## B₃N₂As in I-4m2, -0.8% biaxial strain in the (001) plane
PBEsol on HSE06 bands + SOC results
electron mobility (directional average, 300 K): 474.0 cm² V⁻¹ s⁻¹
directionally averaged electron mobility in the plane of the applied strain at T = 300 K: 423.8 cm² V⁻¹ s⁻¹
mobility of electrons along the normal to the strained plane at T = 300 K: 574.4 cm² V⁻¹ s⁻¹
one-third of the trace of the hole mobility tensor at 300 K: 91.31 cm² V⁻¹ s⁻¹
average hole drift mobility in the plane of strain at 300 K: 135.0 cm² V⁻¹ s⁻¹
hole mobility μh normal to the plane of strain at 300 K: 3.872 cm² V⁻¹ s⁻¹

## Mg₃PbSe₄ in P-43m
DFT-PBEsol results
second-order elastic constant C44: 3.78 GPa
Hill-averaged Poisson ratio: 0.449
vL (polycrystal): 3.403 km s⁻¹
transverse wave speed cT in a polycrystalline solid: 1.034 km s⁻¹
Debye temperature from elastic constants: 114.1 K

## Cu2InScO4 in R-3m
DFT-PBEsol results
Voigt–Reuss–Hill shear modulus: 41.54 GPa
E_Hill: 113.5 GPa
second-order elastic constant C11: 196.4 GPa
second-order elastic constant C12: 75.17 GPa
second-order elastic constant C13: 109.4 GPa

## rocksalt zirconium monocarbide, +0.75% biaxial strain in the (001) plane
BLYP results
ρ0λ along c: 35.83 10⁻¹⁶ Ω m²
energy relative to the unstrained structure: 2.070 meV per atom
average in-plane stress (tensile positive): 3.310 GPa

## TiHfCN in P4/mmm
DFT-PBEsol results
a: 3.112 Å
length of lattice vector c: 4.447 Å
mass density: 9.730 g/cm³
mean nearest-neighbour distance: 2.200 Å

## rocksalt lanthanum monoselenide in Fm-3m, +1% biaxial strain in the (001) plane
DFT-PBEsol results
atomic volume: 27.8 Å³ per atom
experimental value: unstrained LaSe (Fm-3m): volume 27.82 Å³/atom (diffraction)

## HfSnS₄ in I-4
DFT-PBE results
remark: doubtful: it relaxed to a cell whose proportions differ from the given one's by over 8%
CBM effective mass: 0.63 m0

## AlB2N2P in I-4m2, +2.4% biaxial strain in the (001) plane, other dimensions held
DFT-PBE results
reciprocal of the direction-averaged inverse hole effective mass: 0.417 m0
energy relative to the unstrained structure: 15.27 meV per atom
average in-plane stress (tensile positive): 10.56 GPa

## HfSiC2 in P-4m2, +1.5% biaxial strain in the (001) plane, other dimensions held
PW91 results
calculated Eg: 0.00 eV

## hexagonal close-packed yttrium, +1.5% biaxial strain in the (0001) plane
DFT (r2SCAN) results
resistivity–mean free path product in the basal plane: 17.07 10⁻¹⁶ Ω m²
ρ0λ along c: 6.402 10⁻¹⁶ Ω m²
energy relative to the unstrained structure: 4.164 meV per atom
average in-plane stress (tensile positive): 1.369 GPa

## delafossite YCuO₂ in R-3m
HSEsol results
calculated lowest direct band-gap energy E_dir: 4.225 eV

## TiWCuAl in F-43m
DFT (r2SCAN) results
Debye temperature from elastic constants: 327.4 K

## Ti3HfCN3 in P4mm
SevenNet-l3i5 (machine-learned potential) results
Voigt–Reuss–Hill shear modulus: 149.4 GPa
E_Hill: 379.7 GPa
second-order elastic constant C11: 479.8 GPa
second-order elastic constant C12: 200.9 GPa
second-order elastic constant C13: 163.2 GPa
second-order elastic constant C33: 470.5 GPa

## Al₂AsSb in P-4m2, +2% biaxial strain in the (001) plane
PET-OMat-S (machine-learned potential) results
atomic volume: 27.3 Å³ per atom

## B₂AsSb in P-4m2, -0.75% biaxial strain in the (001) plane
DFT (LDA) results
atomic volume: 15.1 Å³ per atom

## niobium gallium carbide MAX phase
DFT-PBEsol results
room-temperature resistivity: 21.0 μΩ cm

## NaCl-type barium monoxide
WC results
reciprocal of the direction-averaged inverse hole effective mass: 1.001 m0

## GaAl2N3 in P-3m1
PBEsol on HSE06 bands + SOC results
electron mobility (directional average, 300 K): 502.4 cm² V⁻¹ s⁻¹
300 K electron mobility parallel to the basal plane: 485.4 cm² V⁻¹ s⁻¹
electron mobility along the c axis at 300 K: 536.3 cm² V⁻¹ s⁻¹

## tetragonal diplatinum silicide, +1.5% uniaxial strain along [100]
vdW-DF-C09 results
density of states within about 0.2 eV of the Fermi energy: 0.252 states/eV per atom
⟨vF⟩: 10.53 10⁵ m/s
energy relative to the unstrained structure: 1.565 meV per atom
uniaxial normal stress (compression negative): 2.014 GPa

## InAlN2 in P3m1
DFT-PBEsol results
atomic volume: 12.9 Å³ per atom

## gallium(III) nitride
DFT-PBEsol results
frequency of the lowest Γ-point optical mode (negative values denote imaginary frequencies): 137.9 1/cm
isotropic average of the lattice thermal conductivity tensor at 300 K: 222.2 W m-1 K-1
κ_lat ⊥ c at 300 K: 225.6 W m-1 K-1
phonon thermal conductivity along the c-axis at 300 K: 215.5 W m-1 K-1
average lattice thermal conductivity of the isotopically pure crystal at 300 K: 300.3 W m-1 K-1
experimental value: thermal conductivity 2.2 W/(cm K) (n-type), thermal conductivity 2 W/(cm K), or 200 W/(m K) (single crystal, 1e+18 carriers per cm³, in the basal plane, 298 K, n-type, laser flash), thermal conductivity 200 W/(m K) (along c)

## delafossite CuAlO2 in R-3m
revPBE+D3 results
calculated Eg: 1.99 eV

## BSb in F-43m
MS2 results
CBM effective mass: 0.32 m0

## molybdenum
DFT-PBEsol results
electronic MFP λe (T = 300 K): 12.66 nm

## InGaP₂ in P3m1
PBEsol on HSE06 bands + SOC results
electron mobility (directional average, 300 K): 1950 cm² V⁻¹ s⁻¹
300 K electron mobility parallel to the basal plane: 2171 cm² V⁻¹ s⁻¹
electron mobility along the c axis at 300 K: 1508 cm² V⁻¹ s⁻¹
longitudinal electron mobility (parallel to stress, 300 K): 1508 cm² V⁻¹ s⁻¹
μn (⊥ stress, avg., 300 K): 2171 cm² V⁻¹ s⁻¹
one-third of the trace of the hole mobility tensor at 300 K: 175.9 cm² V⁻¹ s⁻¹
experimental value: Ga0.5In0.5P (alloy, F-43m): electron mobility 3000 cm²/(V s) (2e+15 carriers per cm³, 300 K, undoped, n-type), electron mobility 3000 cm²/(V s) (2e+15 carriers per cm³, 300 K, n-type, undoped), hole mobility 40 cm²/(V s) (1e+18 carriers per cm³, 300 K, p-type, Zn-doped)

## titanium(II) sulfide in P4/nmm
DFT-PBEsol results
room-temperature resistivity: 41.7 μΩ cm

## gallium in Cmce
DFT-PBE results
density of states within about 0.2 eV of the Fermi energy: 0.219 states/eV per atom

## B3 zinc(II) oxide
DFT-PBEsol results
remark: without LO-TO splitting
ω_max(Γ): 385 1/cm
experimental value: ZnO (P63mc): highest zone-centre phonon 552 cm⁻¹ (the silent B1 mode, at 10 K, by inelastic neutron scattering, on a single crystal)

## LuLi in Pm-3m, on the lattice of LuAu
DFT-PBEsol results
density of states within about 0.2 eV of the Fermi energy: 1.014 states/eV per atom
⟨vF⟩: 3.197 10⁵ m/s
Voigt–Reuss–Hill shear modulus: 25.11 GPa
E_Hill: 63.83 GPa
second-order elastic constant C11: 65.09 GPa
second-order elastic constant C12: 37.10 GPa

## hexagonal PtPb
DFT-PBEsol results
Debye temperature from elastic constants: 181.7 K

## VNbC₂ in P-6m2
DFT (r2SCAN) results
room-temperature resistivity: 25.9 μΩ cm

## breithauptite (NiSb) in P63/mmc
DFT-PBEsol results
ρ0λ along c: 10.21 10⁻¹⁶ Ω m²